Task: estimate the DFT (PBE) result for the (11-20) face of NiZnSe2 (#166) (d_slab = 5.4 Å).
Answer: WF 4.70 eV

Task: estimate the optB88-vdW result for the (110) face of SrPd2BiP (#107) (d_slab = 4.4 Å).
Answer: WF 3.82 eV

Q: What does r2SCAN meta-GGA give for the (110) face of TaMoCo2 (#47) (d_slab = 4.3 Å)?
A: The WF is 4.80 eV.

Task: estimate the rVV10 result for a neutral W-on-Te antisite (site 3 of 6) in a sheet of WMo3Se2Te6 (24-atom cell) (remark: doubtful).
Answer: WF 4.88 eV

Q: What does DFT-LDA give for the (110) surface of TiCo (Pm-3m) (6.2 Å film)?
A: The WF is 4.05 eV.

In experiments on TiN (Fm-3m), the work function is 4.7 eV.
Q: What does DFT (PBE) give for the (001) face of rock salt TiN (d_slab = 10.6 Å)?
A: The WF is 2.87 eV.

Q: What does DFT-LDA give for a (0001) slab of Pt2Rh (film thickness ~14 Å, {111}-oriented with respect to the parent cubic axes, Au in place of the outermost Pt)?
A: The WF is 5.41 eV.

Task: estimate the DFT (PBE) result for the (11-20) face of TaAl (#166) (d_slab = 4.4 Å).
Answer: WF 3.86 eV

Experiment gives NiSi (Pnma) a work function of 4.82 eV.
Q: What does r2SCAN+rVV10 give for the (010) surface of NiSi (Pmmn) (11.4 Å film)?
A: The WF is 5.06 eV.

Q: What does revPBE give for the (100) surface of TaPtSi2 (Pmn21) (5.2 Å film)?
A: The WF is 4.62 eV.

Experiment gives IrSi (Pnma) a work function of 5.08 eV (photoemission in UHV).
Q: What does DFT (PBE) give for the (100) face of MnP-type IrSi (#62) (d_slab = 11.1 Å)?
A: The WF is 4.95 eV.

Q: What does rev-vdW-DF2 give for the (100) face of WMo5 (#12) (d_slab = 15.4 Å)?
A: The WF is 4.42 eV.

Q: What does vdW-DF-cx give for the (100) face of PtPdSi (#119) (d_slab = 6.0 Å)?
A: The WF is 4.94 eV.

Task: estimate the DFT (PBEsol) result for the (010) face of Ta2VC3 (#71) (d_slab = 10.9 Å).
Answer: WF 3.91 eV

Q: What does DFT-LDA give for the (11-20) face of TaSiC2 (#160) (d_slab = 9.6 Å)?
A: The WF is 4.16 eV.

Measurements on C (graphene, P63/mmc) find a work function of 4.5 eV (monolayer, UPS).
Task: estimate the HSE06 hybrid DFT result for a sheet of graphite (C) (P63/mmc) (1 layer) (remark: doubtful).
Answer: WF 4.30 eV

Task: estimate the PBE+SOC result for a (110) film of Cs (about 8 Å thick, with Cd for the outermost Cs).
Answer: WF 2.10 eV

Task: estimate the r2SCAN meta-GGA result for a (110) film of TiFe (about 12 Å thick).
Answer: WF 4.53 eV

Q: What does DFT (PBEsol) give for the (110) face of Ni2Au3Al3 (#99) (d_slab = 6.9 Å)?
A: The WF is 4.75 eV.

Q: What does PW91 give for the (100) face of ordered CrP0.5As0.5 (#31) (d_slab = 9.3 Å) (remark: doubtful)?
A: The WF is 4.50 eV.

Q: What does r2SCAN+D3(BJ) give for a sheet of YCl (R-3m) (2 layers)?
A: The WF is 4.65 eV.

Task: estimate the DFT (PBEsol) result for a (111) slab of Ag (about 12 Å thick, with gold in place of the outermost silver).
Answer: WF 5.09 eV

Q: What does WC give for the (11-20) face of MoSi3C4 (#156) (d_slab = 4.7 Å)?
A: The WF is 4.75 eV.

Q: What does DFT (PBEsol) give for the (010) face of rammelsbergite (NiAs2) (#58) (d_slab = 8.6 Å)?
A: The WF is 4.94 eV.

Task: estimate the DFT (PBEsol) result for the (100) face of TaMoC2 (#44) (d_slab = 8.8 Å).
Answer: WF 4.05 eV

Q: What does DFT (PBEsol) give for the (0001) face of ilmenite NiTiO3 (d_slab = 18.1 Å)?
A: The WF is 6.77 eV.

Task: estimate the DFT (PBEsol) result for the (110) face of W6C5 (#12) (d_slab = 8.7 Å).
Answer: WF 4.44 eV

Q: What does DFT (PBEsol) give for the (11-20) face of AgCuAl3 (#156) (d_slab = 8.4 Å)?
A: The WF is 4.46 eV.

Task: estimate the WC result for the (10-10) face of hexagonal PtSn (d_slab = 7.1 Å).
Answer: WF 4.36 eV

Task: estimate the DFT (PBEsol) result for the (110) face of MgSc2Al (#225) (d_slab = 4.9 Å).
Answer: WF 3.96 eV

Q: What does DFT (PBEsol) give for the (010) face of PtNiGe2 (#26) (d_slab = 18.2 Å)?
A: The WF is 4.69 eV.

Q: What does vdW-DF-cx give for the (110) face of B2 NiMn (d_slab = 6.2 Å)?
A: The WF is 4.39 eV.